Computed values

Within r2SCAN, Ba4NiNbO8 in #65 is found to have an average volume per atom of 15 Å^3/atom.

Within HSEsol, Ni2CoSi in #216 is found to have an average volume per atom of 10 Å^3/atom.

Within PBEsol, Ta3B2 in #127 is found to have an average volume per atom of 12 Å^3/atom.

V2PdAg in #123 was studied in PBEsol, where its average volume per atom equals 14 Å^3/atom.

As measured, unstrained Ac2O3 (P-3m1) has a volume of 18.16 Å³/atom (diffraction). Ac2O3 in #164 (under biaxial strain of -3% in the (0001) plane) was studied in r2SCAN, where its average volume per atom equals 18 Å^3/atom.

Within rVV10, C9H14I6N2O4 in #4 is found to have an average volume per atom of 14 Å^3/atom.

Within r2SCAN, Nb4Ga3 in #191 ([1-100] axis strained uniaxially by -0.5%) is found to have an average volume per atom of 16 Å^3/atom.

ordered Sn0.0625Ge0.875Si0.0625 in #160 was studied in r2SCAN, where its average volume per atom equals 23 Å^3/atom.

Within r²SCAN+rVV10, CSe in #62 is found to have an average volume per atom of 27 Å^3/atom.

Ba6Au3Sb2As in #15 was studied in HSE06, where its average volume per atom equals 34 Å^3/atom.

When GdAgS2 (P21) is measured, the volume is 22.65 Å³/atom (diffraction). Within PBEsol, GdAgS2 in #166 is found to have an average volume per atom of 21 Å^3/atom.

NiAu2 in #12 (at p = 4 GPa) was studied in EAM (force field), where its average volume per atom equals 15 Å^3/atom.

YGaN2 in #156 was studied in r2SCAN, where its average volume per atom equals 15 Å^3/atom.

Within CHGNet 0.3.0+D3(BJ) (machine-learned potential), CsRbReO4 in I-4 is found to have an average volume per atom of 31 Å^3/atom.

ZrTe5 in #63 ([001] axis strained uniaxially by +1.5%) was studied in PET-MAD-S 1.6+D3(BJ) (machine-learned potential), where its average volume per atom equals 34 Å^3/atom.

Within MACE-MPA-0 (machine-learned potential), CuRuAl12 in R-3 is found to have an average volume per atom of 15 Å^3/atom.